formula; symmetry; system; observed; method; remark; result
FeNaO2; C2/m, monoclinic; +2.4% biaxial strain in the (100) plane; unstrained FeNaO2 (Pna21): volume = 13.60 Å³/atom (diffraction); SevenNet-l3i5 (machine-learned potential); -; volume 11.3 Å³/atom
C5Si7; P3m1, trigonal; at 1.5 GPa; -; MEAM (force field); -; volume 11.6 Å³/atom
Pb3Ag; Pm-3m, cubic; -; -; PBE; doubtful: the k-mesh, or the interpolation on it, may be too coarse; "density of states within about 0.2 eV of the Fermi level 0.529 states/eV per atom; mean Fermi velocity 6.688 10⁵ m/s"
InSc2N3; P-3m1, trigonal; -; -; PBE; -; elastic Debye temperature 646.8 K
Zr6Ba2BCl17; I4/m, tetragonal; +1.2% biaxial strain in the (110) plane; -; PET-MAD-S 1.6 (machine-learned potential); -; "energy relative to the unstrained cell 1.061 meV/atom; mean in-plane stress, positive in tension 0.562 GPa"
Au3Cu5Sn8; Pm; -; -; PBEsol; -; "lattice constant a 7.257 Å; lattice constant b 4.214 Å; lattice constant c 10.39 Å; density 9.714 g/cm³; mean distance to the nearest neighbour 2.609 Å; β of the conventional cell 90.08 °"
ordered NaCl0.6I0.4; C2/m, monoclinic; +1% biaxial strain in the (001) plane; -; PBE; doubtful; hole mass (harmonic mean over directions) 1.170 m_e
ordered MnSe0.5Te0.5; P-6m2, hexagonal; -1.6% biaxial strain in the (0001) plane; -; PET-OMat-S (machine-learned potential); -; volume 20.7 Å³/atom